Benchmark for RbGa2P5O16 (Pc)

Volume. Calculations give 13.47 Å³/atom with DFT-r2SCAN. In the lab it is 13.42 Å³/atom (diffraction).